Simulation summary

cubic BN, +2% equibiaxial strain in (001)
functional: HSE06@PBE
calculated band gap: 5.32 eV
measured: unstrained BN (zincblende, F-43m): band gap 6.4 eV (300 K)

trigonal YScGaN3 in P3m1, No. 156
functional: DFT (PBE)
calculated smallest direct gap: 1.795 eV

tetragonal B3N2P in I-4m2, No. 119, -1% equibiaxial strain in (100)
functional: AM05
energy relative to the unstrained cell: 3.557 meV/atom
mean in-plane stress, positive in tension: -7.309 GPa

tetragonal MoTaW2 in P4/mmm, No. 123
functional: DFT (PBEsol)
density of states within about 0.2 eV of the Fermi level: 0.381 states/eV per atom
mean Fermi velocity: 7.882 10⁵ m/s
shear modulus (Hill average): 127.3 GPa
Young's modulus (Hill average): 332.6 GPa
elastic constant C11: 450.6 GPa
elastic constant C12: 225.1 GPa

AlN, +4.5% equibiaxial strain in (0001)
functional: DFT (PBEsol)
lattice constant a: 3.255 Å
lattice constant c: 4.828 Å
density: 3.073 g/cm³
mean distance to the nearest neighbour: 1.915 Å
shortest distance from Al to its first shell of neighbours: 1.915 Å
longest distance from Al to its first shell of neighbours: 1.944 Å
measured: unstrained AlN (P63mc): density 3.3 g/cm³ (ceramic, 99% purity); unstrained AlN (wurtzite, P63mc): a = 3.112, c = 4.982 Å

tetragonal InAl2PAs2 in I-4m2, No. 119
functional: PET-OMat-S (machine-learned potential)
lowest optical phonon at the zone centre (negative if imaginary): 64.47 cm⁻¹

Ta3NbC4 in P4/mmm
functional: DFT (PBEsol)
formation energy: -0.67 eV/atom

C15 HfZn2, -0.8% equibiaxial strain in (001)
functional: PET-OMat-S (machine-learned potential)
energy relative to the unstrained cell: 1.432 meV/atom
mean in-plane stress, positive in tension: -1.754 GPa

tetragonal ordered Ge0.5Si0.5C in P-4m2, No. 115, +1% strain along the [001] axis, no transverse cell relaxation
functional: mBJ+SOC
calculated smallest direct gap: 2.599 eV

ZnSe
functional: hybrid DFT (HSE06)
calculated band gap: 2.52 eV
measured: band gap 2.6 eV (300 K)

rhombohedral NaYS2 in R-3m, No. 166
functional: DFT (PBEsol)
remark: without LO-TO splitting
highest zone-center phonon: 272 cm-1
measured: highest zone-centre phonon 279 cm⁻¹ (powder, Raman)

tetragonal ordered Sn0.25Si0.25Ge0.5 in P-4m2, No. 115
functional: GFN1-xTB (tight binding)
volume: 25.2 Å³/atom

ilmenite CdTiO3 in R-3
functional: PET-OMAD-S (machine-learned potential)
bulk modulus: 163 GPa
measured: CdTiO3 (perovskite, Pnma): bulk modulus 212 GPa (adiabatic aggregate value)

antifluorite Rb2Se in Fm-3m, No. 225, pressurized to 1 GPa
functional: DFT (r2SCAN)
electron effective mass: 0.33 m_e

beta-tin Si in I4_1/amd, No. 141
functional: SCC-DFTB (tight binding)
volume: 16.6 Å³/atom
measured: Si (Fd-3m): volume 20.02 Å³/atom (diffraction)

B1 CaS, pressurized to 3 GPa
functional: DFT (PBEsol)
remark: without LO-TO splitting
highest zone-center phonon: 254 cm-1
measured: CaS (Fm-3m) at ambient pressure: highest zone-centre phonon 229 cm⁻¹ (single crystal, infrared reflection)